Computed values

crystal & symmetry & method & result & observed \\
\hline
monoclinic Li$_{2}$CO$_{3}$ & #5 & r²SCAN+rVV10 & volume 9.5 Å³ per atom & Li2CO3 (C2/c): volume 9.74 Å³/atom (diffraction) \\
SrMgSi & Pnma & r²SCAN & density 3.05 g/cm³; energy above competing phases 12 meV/atom; cohesive energy 3.19 eV/atom & - \\